Simulation summary

compound & space group & case & expt. & functional & result \\
\hline
CdHfO3 & R3c & - & - & DFT-PBEsol & C33 219.9 GPa; C44 79.04 GPa; νH 0.321; longitudinal wave speed cL in a polycrystal 5.635 km/s; aggregate shear-wave velocity VS 2.895 km/s; Debye characteristic temperature from elastic data 414.2 K \\
CaCdBiF & P4/nmm & - & - & DFT-PBEsol & C33 61.56 GPa; C44 17.15 GPa; νH 0.325; longitudinal wave speed cL in a polycrystal 3.167 km/s; aggregate shear-wave velocity VS 1.614 km/s; Debye characteristic temperature from elastic data 191.8 K \\
Ga₂AlP₂As & I4̄m2 & on the lattice of In2AlP2As & - & DFT-PBEsol & C33 78.81 GPa; C44 46.31 GPa \\
NaMgSb & P4/nmm & - & - & PBEsol+D3(BJ)-ATM & C33 60.83 GPa; C44 13.19 GPa; νH 0.266; longitudinal wave speed cL in a polycrystal 3.926 km/s; aggregate shear-wave velocity VS 2.216 km/s; Debye characteristic temperature from elastic data 249.1 K \\
ZnSe & P63mc & on the lattice of ZnS & - & DFT-PBE & C33 168.4 GPa; C44 18.65 GPa \\
B₂NP & P6̄m2 & - & - & rVV10 & C33 33.41 GPa; C44 7.94 GPa \\
Li2TiF6 & P42/mnm & on the lattice of Li2MnF6 & - & DFT-PBE & C33 110.0 GPa; C44 29.24 GPa; νH 0.278; longitudinal wave speed cL in a polycrystal 5.763 km/s; aggregate shear-wave velocity VS 3.198 km/s; Debye characteristic temperature from elastic data 480.4 K \\
K₂Sn₂PSb & P3m1 & - & - & DFT-PBE & C33 34.91 GPa; C44 13.37 GPa; νH 0.246; longitudinal wave speed cL in a polycrystal 3.360 km/s; aggregate shear-wave velocity VS 1.950 km/s; Debye characteristic temperature from elastic data 198.7 K \\
CSi₂ & I4̄m2 & - & - & DFT-PBEsol & C33 289.0 GPa; C44 89.08 GPa; νH 0.300; calculated Vickers hardness (empirical relation) 10.86 GPa; longitudinal wave speed cL in a polycrystal 9.270 km/s; aggregate shear-wave velocity VS 4.951 km/s \\
ordered Ga₀.₅Al₀.₅Sb & R3m & - & Ga0.5Al0.5Sb (alloy, F-43m): Knoop hardness 335 kgf/mm² (polycrystal) & DFT (LDA) & C33 112.3 GPa; C44 29.49 GPa; νH 0.253; calculated Vickers hardness (empirical relation) 5.026 GPa; longitudinal wave speed cL in a polycrystal 4.474 km/s; aggregate shear-wave velocity VS 2.573 km/s \\
delafossite CuScO2 & R-3m & - & - & DFT-PBEsol & C33 393.2 GPa; C44 19.66 GPa; νH 0.357; longitudinal wave speed cL in a polycrystal 6.745 km/s; aggregate shear-wave velocity VS 3.183 km/s; Debye characteristic temperature from elastic data 459.1 K \\
MgCd₂S₃ & P6₃mc & - & - & DFT-PBE & C33 86.01 GPa; C44 15.65 GPa; νH 0.352; longitudinal wave speed cL in a polycrystal 4.519 km/s; aggregate shear-wave velocity VS 2.157 km/s; Debye characteristic temperature from elastic data 246.7 K \\
LiW₃S₆ & P3̄m1 & - & - & GFN1-xTB (tight binding) & C33 97.83 GPa; C44 28.89 GPa; νH 0.257 \\
rutile tungsten(IV) oxide & P4₂/mnm & - & - & DFT-PBE & C33 505.4 GPa; C44 150.4 GPa; νH 0.276 \\
hafnium disulphide (HfS₂) & P3̄m1 & on the lattice of HfSe2 & - & DFT (LDA) & C33 4.39 GPa; C44 5.04 GPa \\
CaMg₂Sb₂ & P3̄m1 & on the lattice of CaMg2Bi2 & unstrained CaMg2Sb2 (P-3m1): longitudinal speed of sound 4.33 km/s (polycrystal), transverse speed of sound 2.716 km/s (polycrystal) & DFT-r2SCAN & C33 64.45 GPa; C44 25.09 GPa; νH 0.202; longitudinal wave speed cL in a polycrystal 4.355 km/s; aggregate shear-wave velocity VS 2.663 km/s; Debye characteristic temperature from elastic data 281.5 K \\
KNaSe & P4/nmm & - & - & DFT (LDA) & C33 42.53 GPa; C44 9.78 GPa; νH 0.302; longitudinal wave speed cL in a polycrystal 3.824 km/s; aggregate shear-wave velocity VS 2.038 km/s; Debye characteristic temperature from elastic data 219.8 K \\
CdZn2Se3 & P3m1 & - & - & DFT (LDA) & C33 118.9 GPa; C44 20.63 GPa \\
TeMoO₆ & P4mm & - & - & DFT-PBE & C33 316.1 GPa; C44 60.72 GPa; νH 0.234; longitudinal wave speed cL in a polycrystal 7.906 km/s; aggregate shear-wave velocity VS 4.656 km/s; Debye characteristic temperature from elastic data 636.9 K \\
NaMgAs & P4/nmm & - & - & PBEsol+D3(BJ)-ATM & C33 75.23 GPa; C44 17.45 GPa; νH 0.249; longitudinal wave speed cL in a polycrystal 4.750 km/s; aggregate shear-wave velocity VS 2.747 km/s; Debye characteristic temperature from elastic data 325.8 K \\
Rb₂InGaSe₄ & I4̄2m & - & - & AM05 & C33 73.54 GPa; C44 9.30 GPa \\
ordered Sc₀.₅Al₀.₅N & P4/mmm & - & - & DFT-PBE & C33 372.7 GPa; C44 198.9 GPa \\
InAlP2 & P-4m2 & on the lattice of GaAlP2 & - & DFT-PBEsol & C33 143.6 GPa; C44 44.99 GPa \\
ordered Hf₀.₅Zr₀.₅O₂ & I4̄m2 & - & - & DFT-PBE & C33 223.2 GPa; C44 18.86 GPa \\